DFT results

Formula	Space group	Method	Remark	Bulk-to-shear modulus ratio	Longitudinal sound velocity [km/s]	Transverse sound velocity [km/s]	Debye sound velocity v_D [km/s]	θ_D [K]	κ_L,min [W/(m·K)]	expt.
Sr₅Mn₃O₁₂F	P6₃/m	r2SCAN+U	-	2.21	5.40	2.87	3.21	387	1.0	-
MgAl₂Te₄	I4̄	r2SCAN+rVV10	-	1.86	3.55	1.99	2.21	207	0.41	-
Mn₂OF₃	Imma	r2SCAN+U	-	3.03	6.57	3.14	3.53	460	1.4	-
BaAu₂SnSe₃S	P1	r2SCAN+rVV10	-	2.95	2.64	1.27	1.43	140	0.31	-
ZnPSeS₂	C2/m	r2SCAN+rVV10	-	1.83	3.90	2.20	2.44	264	0.61	-
GeSb₄Te₆S	P3̄m1	r2SCAN+rVV10	-	1.53	3.21	1.90	2.10	201	0.40	-
MgAu₅Zn	P4/mmm	DFT (r2SCAN)	metallic, and in good metals electrons carry most of the heat	6.56	3.17	1.13	1.28	146	0.44	-
Ca₂CoCu₃Ge₄	P4̄m2	DFT (r2SCAN)	metallic, and in good metals electrons carry most of the heat	2.09	4.81	2.60	2.90	336	0.84	-
Mg₄In₃Ga₂	C2/m	DFT (r2SCAN)	metallic, and in good metals electrons carry most of the heat	2.72	3.88	1.93	2.16	230	0.55	-
TiN	R3m	DFT (r2SCAN)	metallic, and in good metals electrons carry most of the heat	1.47	10.1	6.05	6.70	938	2.7	TiN (B1, Fm-3m): Debye temperature 636 K (calorimetric, computed per mole of metal atoms, not per mole of all atoms, low-temperature specific heat); TiN (Fm-3m): longitudinal speed of sound 9.4 km/s (Brillouin scattering), transverse speed of sound 5.72 km/s (Brillouin scattering)
EuCo₂(AsO₄)₂	R3̄	r2SCAN+U	-	1.81	4.78	2.70	3.00	389	1.1	-
C6H20CuNiO16	P-1	r2SCAN+U+rVV10	-	2.26	4.60	2.42	2.71	401	1.3	-
MnFeZn₆	P4/mmm	DFT (r2SCAN)	metallic, and in good metals electrons carry most of the heat	2.08	4.76	2.57	2.87	360	0.98	-
Bi2InCrO6	P21/c	r2SCAN+U	-	2.54	5.37	2.73	3.06	390	1.1	-
FeRh₂Al₃	P4/mmm	DFT (r2SCAN)	metallic, and in good metals electrons carry most of the heat	1.59	6.36	3.72	4.13	523	1.4	-
MgVN2	P2/c	DFT (r2SCAN)	-	1.28	9.30	5.75	6.35	896	2.6	-
BaMo₃(BO₃)₄	C2	r2SCAN+U	-	2.99	6.82	3.28	3.69	487	1.5	-
Sr₃Ni₃Si₇	Amm2	DFT (r2SCAN)	metallic, and in good metals electrons carry most of the heat	1.56	6.13	3.61	4.00	456	1.1	-
Mg5Pt4Zn4	I4/m	DFT (r2SCAN)	metallic, and in good metals electrons carry most of the heat	3.56	3.91	1.77	1.99	232	0.63	-
ScVN₂	R3̄m	DFT (r2SCAN)	-	1.32	9.66	5.92	6.54	903	2.6	-
Ga₂(HPO₃)₃·4H₂O	P2₁	DFT (r2SCAN)	-	1.62	4.60	2.67	2.97	409	1.2	-
K₃Mo₂O₇Br	P6₃/mmc	DFT (r2SCAN)	-	2.22	3.71	1.97	2.20	247	0.60	-
anatase-type SnO₂	-	DFT (r2SCAN)	-	3.00	6.24	3.00	3.37	421	1.2	SnO2 (P42/mnm): mean speed of sound 4.252 km/s (single crystal, Voigt-Reuss-Hill average of ultrasonic elastic constants), Debye temperature 570 K; SnO2 (cassiterite, P42/mnm): longitudinal speed of sound 6.95 km/s, transverse speed of sound 3.4 km/s
LiYSe2	R-3m	DFT (r2SCAN)	-	1.64	4.19	2.43	2.70	282	0.62	-